Simulation summary

evGW0 predicts that GaScSr₂O₅ (Ima2, #46) has a calculated band gap E_g of 5.44 eV.
HSE06 predicts that TiPN3 (C2/c) has a calculated band gap E_g of 1.66 eV.
HSE06 gives MgCdZn2Se4 (I-42m) a calculated band gap E_g of 2.38 eV.
In experiments on ScS (Fm-3m), the band gap is 0 eV (a metal, no gap). r²SCAN predicts that B1 ScS has a calculated band gap E_g of 0.00 eV.